According to r²SCANh, LaBiO2Cl2 [P2_1/m] has a calculated E_g (direct) of 4.96 eV, a density ρ of 6.43 g/cc and an E_hull (compound itself excluded from the hull) of -14 meV atom⁻¹.

According to HSE06, Rb3Er(PO4)2 [P-3m1] (remark: 4f levels left out) has a calculated E_g (direct) of 6.86 eV.

At the r²SCAN level, GeB2O3F2 [P31m] shows a calculated E_g (direct) of 5.80 eV.

At the r²SCAN+rVV10 level, MnAl2Te4 [P-42m] shows a calculated E_g (direct) of 1.35 eV.

At the r²SCAN+U level, Cd2MnUO6 [C2/c] shows a calculated E_g (direct) of 1.02 eV.

At the HSE06 level, divanadium pentoxide (V2O5) [P2_1/m] shows a calculated E_g (direct) of 3.79 eV. In the lab, V2O5 (Pmmn) shows a smallest direct gap of 2.3 eV (powder, diffuse reflectance).

According to HSE06, RhTeCl [P63/mmc] has a calculated E_g (direct) of 2.24 eV. In experiments on RhTeCl (Cm), the band gap is 0.7 eV (295 K, transmission EELS onset).

According to HSE06, MnPt3O6 [Cmmm] has a calculated E_g (direct) of 1.32 eV.

At the HSE06 level, RbZn2(BO3)Cl2 [R32] shows a calculated E_g (direct) of 6.00 eV.

At the HSE06 level, Rb2MoO4 [Fd-3m] shows a calculated E_g (direct) of 6.17 eV.

According to HSE06, scheelite-type barium tungsten oxide has a calculated E_g (direct) of 6.38 eV.

According to r²SCAN+rVV10, plumbous fluoride (PbF2) [P4_2/mnm] has a calculated E_g (direct) of 4.25 eV. In the lab, PbF2 (CaF2 type, Fm-3m) shows a band gap of 5.0 eV (approximate).